First-principles data

According to DFT-HSE06, cobalt-site nickel in CoPt<sub>3</sub> (Pm-3m, No. 221) (site fraction 1/8) has a density of states within about 0.4 eV of the Fermi level of 0.544 states/eV per atom, a spin polarisation near the Fermi level of -4.28 % and a largest spin moment on one atom of 2.463 μB.
According to DFT-r2SCAN, a neutral yttrium-on-scandium antisite defect (site 2 of 2) in YSc<sub>3</sub>Al<sub>2</sub>N<sub>6</sub> (P2/m, No. 10) (24-atom simulation cell) has a mean outward shift of the defect site's first shell of neighbours of 0.072 Å and a largest shift of a host atom of 0.092 Å.
At the r²SCAN+D3(BJ)-ATM level, niobium-site aluminum in scheelite lanthanum niobate (site fraction 1/8) shows a substitution energy of 5.55 eV.
At the DFT-r2SCAN level, a (110) film of Sr<sub>2</sub>MgAu (thickness ≈ 8 Å, indices referred to the ordered cell) (remark: doubtful) shows a density of states within about 0.2 eV of the Fermi level of 0.930 states/eV per atom.
According to r²SCAN+rVV10, cobalt-site iridium in RuCo<sub>2</sub>CuAl<sub>4</sub> (C2/m, No. 12) (site fraction 1/8) has a substitution energy of -0.90 eV.
According to HSEsol+SOC, the (001) surface of Ti4MoC4 (I4/m) (8.6 Å film) (remark: doubtful: it includes the strain energy of another functional's geometry) has a surface energy of 1.94 J/m2.
At the DFT-PBEsol level, the (100) surface of calcium nitride (C2/m, No. 12) (19.4 Å slab) shows an ionization potential of 2.59 eV.
According to r²SCAN+rVV10, the (010) surface of LuNi (Pnma) (8.0 Å film) has a surface energy of 1.77 J/m2.
According to DFT-PBEsol, YFe<sub>2</sub>BSi (I4mm, No. 107) (remark: doubtful: it relaxed to a cell whose proportions differ from the given one's by over 8%) has a magnetic moment of 0.27 μB/atom.
According to vdW-DF-cx, BaSr<sub>3</sub>O<sub>8</sub> (Pmm2, No. 25) (remark: doubtful: it includes the strain energy of another functional's geometry) has an energy of mixing from SrO2 and BaO2 in the Pnma structure of 20.55 meV/atom.
At the r²SCAN+D3(BJ)-ATM level, Hf4PdCu (P4/mmm) shows a formation energy of -0.33 eV/atom.
At the DFT-r2SCAN level, Mn<sub>6</sub>FeCo<sub>5</sub> (Immm, No. 71) (remark: doubtful: the cell isn't fully relaxed) shows a magnetic moment of 1.92 μB/atom.
At the WC level, gallium-site tantalum (site 2 of 2) in monoclinic gallium(III) sulfide (Cc, No. 9) (site fraction 1/12) shows a net spin moment of the cell of 2 μB and a largest spin moment on one atom of 0.993 μB.
At the r²SCAN+rVV10+SOC level, the neutral cadmium vacancy (site 1 of 3) in cadmium selenide (R3m, No. 160) (42-site supercell, μ_Cd at the Cd-rich limit) (remark: doubtful: it includes the strain energy of another functional's geometry) shows a formation energy of 3.83 eV.
At the rev-vdW-DF2 level, the neutral selenium vacancy (next to 1 Mo and 2 V) in Mo<sub>3</sub>VS<sub>6</sub>Se<sub>2</sub> (Pm, No. 6) (24-atom simulation cell) (remark: doubtful: the average over energy may be far from the value at the Fermi level itself, and can even change the other way) shows a density of states within about 0.4 eV of the Fermi level of 0.242 states/eV per atom.
According to HISS, Ga substituting for Co (next to 12 Co) in Co7Al (Fm-3m) (1 in 28) has a density of states within about 0.4 eV of the Fermi level of 0.204 states/eV per atom, a spin polarisation near the Fermi level of 14.62 % and a largest spin moment on one atom of 1.846 μB.
At the vdW-DF3-opt1 level, the (101) surface of BaBiS<sub>2</sub>F (P4/nmm, No. 129) (11.8 Å slab) (remark: doubtful: it includes the strain energy of another functional's geometry) shows a surface energy of 0.67 J/m2.
According to HSEsol, a (100) film of SrPd2InSn (about 9 Å thick (on the ordered crystal's own axes), with Ge for the outermost Sn) has a calculated band gap of 0.00 eV.
At the DFT-PBEsol level, Pt2NiZn (P4/mmm) shows a density of states within about 0.4 eV of the Fermi level of 0.942 states/eV per atom.
According to r²SCAN+SOC, a neutral strontium-on-palladium antisite defect (7-fold site) in Sr<sub>3</sub>Pd<sub>8</sub>Au (C2/m, No. 12) (36-atom simulation cell) has a density of states within about 0.4 eV of the Fermi level of 0.459 states/eV per atom.
According to DFT-r2SCAN, the neutral aluminum vacancy (site 1 of 2) in Al<sub>2</sub>TaNbO<sub>8</sub> (Cm, No. 8) (vs. pure elements, 36 atoms/cell) has a formation energy of 13.66 eV.
According to DFT-r2SCAN, In<sub>4</sub>Al<sub>2</sub>B<sub>2</sub>Sb<sub>7</sub>As (Imm2, No. 44) has a density of 5.331 g/cm³, a mean distance to the nearest neighbour of 2.528 Å, a lattice constant a of 8.556 Å, a lattice constant b of 8.598 Å, a lattice constant c of 12.38 Å and a mean distance from As to its nearest neighbour of 2.396 Å.
According to rVV10, magnesium telluride (R-3m, No. 166) has a volume of 33.5 Å³/atom. In experiments on MgTe (P63mc), the volume is 32.42 Å³/atom (diffraction).
According to DFT-HSE06, tantalum-site zirconium in TaCo<sub>2</sub>Cu (P4/mmm, No. 123) (site fraction 1/8) has a substitution energy of -0.41 eV.
At the r²SCAN+rVV10 level, a sheet of Bi2O2ClBr (P4mm) (2 layers) shows a cleavage energy of 0.37 J/m2.
At the DFT (LDA) level, a sheet of TiMoReS<sub>6</sub> shows a density of states within about 0.4 eV of the Fermi level of 0.197 states/eV per atom.
At the SOGGA11 level, Sr<sub>2</sub>Y<sub>2</sub>Au<sub>2</sub>SeS<sub>5</sub> (Pm, No. 6) shows a volume of 24.8 Å³/atom.
According to DFT-HSE06, the (110) surface of Ta<sub>3</sub>Nb<sub>4</sub>Rh (P4/mmm, No. 123) (11.5 Å slab) has a calculated band gap of 0.00 eV.
At the DFT-r2SCAN level, orthorhombic La<sub>2</sub>CoO<sub>4</sub> (Cmce, No. 64) shows a formation energy of -3.00 eV/atom.
At the DFT (LDA) level, VCoAs (Pnma, No. 62) shows a magnetic moment of 0.14 μB/atom.
At the DFT-r2SCAN level, YTaN<sub>2</sub> (P6<sub>3</sub>/mmc, No. 194) shows a density of states within about 0.4 eV of the Fermi level of 0.036 states/eV per atom.
At the DFT-HSE06 level, a neutral aluminum-on-palladium antisite defect in Sr<sub>2</sub>PdAl (R3m, No. 160) (vs. pure elements, 28 atoms/cell) (remark: doubtful: it includes the strain energy of another functional's geometry) shows a formation energy of 1.41 eV.